Calculated properties

Q: What does PBEsol give for VMoCr₂N₄ (P3m1, trigonal)?
A: The electronic DOS in a window of about ±0.2 eV centered on the Fermi energy is 0.542 states/eV per atom, the G_VRH is 249.4 GPa, the Young's modulus (Voigt–Reuss–Hill average) is 610.8 GPa, the second-order elastic constant C11 is 654.9 GPa, the second-order elastic constant C12 is 178.7 GPa and the second-order elastic constant C13 is 209.1 GPa.

Q: What does r2SCAN give for spinel Ge₂SiN₄ (+1% biaxial strain in the (111) plane)?
A: The ΔE vs. the undeformed cell is 4.021 meV per atom and the mean in-plane stress σ∥ (positive = tensile) is 6.763 GPa.

Q: What does MACE-MPA-0 (machine-learned potential) give for AuAg₃Se₂ (R3̄m, rhombohedral)?
A: The second-order elastic constant C11 is 45.53 GPa, the second-order elastic constant C12 is 48.26 GPa, the second-order elastic constant C13 is 31.16 GPa, the second-order elastic constant C33 is 32.34 GPa and the second-order elastic constant C44 is -0.78 GPa.

Q: What does PBEsol give for Ir₆Ti₄LaCa (I4/mmm, tetragonal)?
A: The longitudinal wave speed cL in a polycrystal is 4.602 km s⁻¹, the speed of sound (shear waves, polycrystal) is 2.393 km s⁻¹ and the Debye temperature ΘD from the average sound velocity is 313.6 K.

Task: estimate the r2SCAN result for Ga₂FeS₄ (P4̄2m, tetragonal) (on the lattice of FeGa2Se4).
Answer: lowest Γ-point phonon frequency excluding acoustic modes (imaginary reported as negative) 107.2 1/cm

Task: estimate the TM result for SnHfCd₂O₆ (R3, rhombohedral) (-3% biaxial strain in the (0001) plane).
Answer: ΔE vs. the undeformed cell 23.89 meV per atom and mean in-plane stress σ∥ (positive = tensile) -10.01 GPa

Q: What does PBEsol give for Pb₄SnS₂Se₃ (Imm2, orthorhombic) (remark: doubtful: the cell and its end members may not have kept one structure)?
A: The mixing energy relative to Pb₅S₂Se₃ and Sn₅S₂Se₃ in the Immm structure is 4.973 meV per atom.

Task: estimate the r2SCAN result for RbK3O2 (P-4m2).
Answer: hole effective mass mh* harmonically averaged over directions 3.561 m_e

Task: estimate the MACE-MPA-0 (machine-learned potential) result for ordered Mg₀.₇₅Cd₀.₂₅Ge₂ (R3̄m, rhombohedral).
Answer: lowest Γ-point phonon frequency excluding acoustic modes (imaginary reported as negative) 38.53 1/cm

Q: What does PBEsol give for NaRb₂P (P6₃/mmc, hexagonal)?
A: The lowest Γ-point phonon frequency excluding acoustic modes (imaginary reported as negative) is 54.55 1/cm.

Q: What does PBEsol give for Ba2CdB2O6 (C2/m) (+1% uniaxial strain along [010])?
A: The ΔE vs. the undeformed cell is 0.665 meV per atom and the longitudinal stress in uniaxial tension (+) or compression (−) is 1.593 GPa.

Q: What does HSE06 give for GeO₂ (Ima2, orthorhombic) (-2% uniaxial strain along [100])?
A: The theoretical lowest direct bandgap is 5.860 eV.
Measurements on unstrained GeO2 (rutile, P42/mnm) find a band gap of 4.6 eV (single crystal, spectroscopic ellipsometry).